Simulation summary

r²SCAN run on MgMn2N3 [P3112, no. 151] finished: total magnetic moment per atom = 0.00 μB/atom
r²SCAN run on Li4In [R-3m, no. 166] finished: mass per unit volume = 2.56 g/cm3, energy above the lowest-energy combination of other phases = 4 meV atom⁻¹, crystal binding energy relative to isolated atoms = 1.99 eV atom⁻¹, DOS(E_F) = 0.33 per eV per atom
r2SCAN+rVV10 run on TlAg2AlS4 [I-4, no. 82] finished: mass per unit volume = 5.18 g/cm3, energy above the lowest-energy combination of other phases = 27 meV atom⁻¹, crystal binding energy relative to isolated atoms = 3.64 eV atom⁻¹
r2SCAN+U run on KTi2F6 [P-1, no. 2] finished: computed bandgap energy = 0.00 eV
r2SCAN+U run on La2NiO4 [P4/nmm] finished: V/N = 14.2 A^3/atom; vs measured: La2NiO4 (Cmce): volume = 13.39 Å³/atom (diffraction)
r2SCAN+rVV10 run on BaSi3P2S4 [C2/c, no. 15] finished: mass per unit volume = 3.02 g/cm3, energy above the lowest-energy combination of other phases = 38 meV atom⁻¹, crystal binding energy relative to isolated atoms = 4.54 eV atom⁻¹
r2SCAN+U run on La3FeO5 [Pm, no. 6] finished: V/N = 17.6 A^3/atom
HSE06 run on KAgBi2Te4 [R-3m, no. 166] finished: computed bandgap energy = 1.23 eV
r²SCAN run on EuGa2H8 [C2/m, no. 12] finished: total magnetic moment per atom = 0.64 μB/atom
r2SCAN+U run on VBrCl2 [C2/c, no. 15] finished: E_form = -1.34 eV atom⁻¹
r²SCAN run on YUO4 [I41/amd, no. 141] finished: total magnetic moment per atom = 0.17 μB/atom
r²SCAN run on SrFe2OSe2 [Pmmn, no. 59] finished: maximum magnetic moment on an individual atom = 2.97 μB, J_s = 0.00 T; vs measured: ordered moment = 3.5 μB (for Fe, 10 K, neutron powder diffraction)